Computed values

Task: estimate the LDA result for CuGa2Te4 (Ama2) (remark: doubtful: it includes the strain energy of another functional's geometry).
Answer: formation enthalpy -0.19 eV per atom

Q: What does N12 give for C7H7NO3Te (P-1) (remark: doubtful: it includes the strain energy of another functional's geometry)?
A: The formation enthalpy is -0.12 eV per atom.

Q: What does HSE06 give for CsRbCu2SSe (Amm2)?
A: The formation enthalpy is -0.87 eV per atom.

Task: estimate the HSE06 result for Zr3Ir2RhGa3 (P-62m).
Answer: formation enthalpy -1.03 eV per atom

Task: estimate the PET-OMat-S (machine-learned potential) result for L10 FePt (P4/mmm).
Answer: formation enthalpy -0.24 eV per atom
Experimentally, it has a formation enthalpy of -45.9 kJ/mol, or -0.238 eV per atom (give or take 0.02).

Q: What does WC give for BaSr4Ca4 (I4/mmm) (remark: doubtful: it includes the strain energy of another functional's geometry)?
A: The formation enthalpy is 0.03 eV per atom.

Q: What does PET-OMAD-S (machine-learned potential) give for PbHg3SSe3 (P3m1)?
A: The formation enthalpy is -0.20 eV per atom.

Task: estimate the r2SCAN result for SrPtSn (P2_13).
Answer: formation enthalpy -0.91 eV per atom